DFT results

Within DFT-PBEsol, monoclinic Rb2SnCl4 (C2/m, #12) is found to have a formation enthalpy of -1.58 eV atom⁻¹. Within hybrid DFT (HSE06), orthorhombic CsKSb3 (Fmmm, #69) is found to have a calculated energy gap of 0.29 eV. CaLa3Au2Si2 (P1) was studied in DFT (r2SCAN), where its formation enthalpy equals -0.78 eV atom⁻¹. Within r2SCAN+D3(BJ), orthorhombic CCl2Se4 (Pna2_1, #33) (remark: doubtful: it relaxed to a cell whose proportions differ from the given one's by over 8%) is found to have an electron effective mass m* of 0.60 m0. tetragonal Rb3NiO2 (P4_2/mnm, #136) (ferromagnetic order) was studied in PBEsol+U, where its magnetic moment per atom equals 0.17 μB per atom. trigonal Mn2NiO8 (P-3, #147) (uud state) was studied in PBEsol+SOC, where its magnetic moment per atom equals 0.06 μB per atom. double perovskite NaLa2TaO6 (-1.5% biaxial strain in (001), no Poisson relaxation) was studied in DFT-PBEsol, where its calculated energy gap equals 4.10 eV. monoclinic AlGaNb2O8 (Cm, #8) (ε_[001] = -0.5%, uniaxial) was studied in G0W0+BSE, where its Eb^exc of the direct-exciton ground state equals 1.070 eV, its E_opt (first bright exciton) equals 5.003 eV and its refractive index at λ = 589 nm from the Bethe–Salpeter equation equals 2.071. cubic YPd2 (Fd-3m, #227) was studied in PET-OMat-S (machine-learned potential), where its shear modulus (VRH average) equals 41.35 GPa, its modulus of elasticity (Hill average) equals 110.7 GPa, its elastic tensor component C11 equals 153.6 GPa, its elastic tensor component C12 equals 94.77 GPa, its elastic tensor component C44 equals 51.97 GPa and its VRH Poisson's ratio equals 0.339. tetragonal BaSnO2Br2 (P4mm, #99) was studied in hybrid DFT (HSE06), where its calculated direct gap Eg,dir equals 0.839 eV. Within DFT-PBEsol, cubic CsPbBr3 is found to have an elastic tensor component C44 of 4.05 GPa, a VRH Poisson's ratio of 0.322, a polycrystalline longitudinal sound velocity of 2.643 km s⁻¹, a transverse elastic wave velocity in the polycrystal of 1.356 km s⁻¹ and an elastic Debye temperature θD of 131.8 K. When it is measured, the C44 is 2.45 GPa (at 420 K, by inelastic neutron scattering, on a single crystal). tetragonal TaF5 (P4/n, #85) was studied in TASK, where its electron effective mass m* equals 2.57 m0. cubic VMo3 (Fm-3m, #225) (at 5 gigapascals) was studied in vdW-DF2, where its elastic tensor component C44 equals 79.83 GPa, its VRH Poisson's ratio equals 0.319, its polycrystalline longitudinal sound velocity equals 6.381 km s⁻¹, its transverse elastic wave velocity in the polycrystal equals 3.293 km s⁻¹ and its elastic Debye temperature θD equals 437.9 K. hexagonal CaNi5 (P6/mmm, #191) was studied in DFT (r2SCAN), where its calculated energy gap equals 0.00 eV. Within PET-OMat-S (machine-learned potential), Al3PAs2 (I-4m2) (remark: without LO-TO splitting) is found to have a highest Γ-point phonon frequency of 419 cm-1. orthorhombic LaLuO3 (under biaxial strain of -2.4% in the (100) plane) was studied in SevenNet-0 (machine-learned potential), where its average volume per atom equals 14.3 Å^3/atom.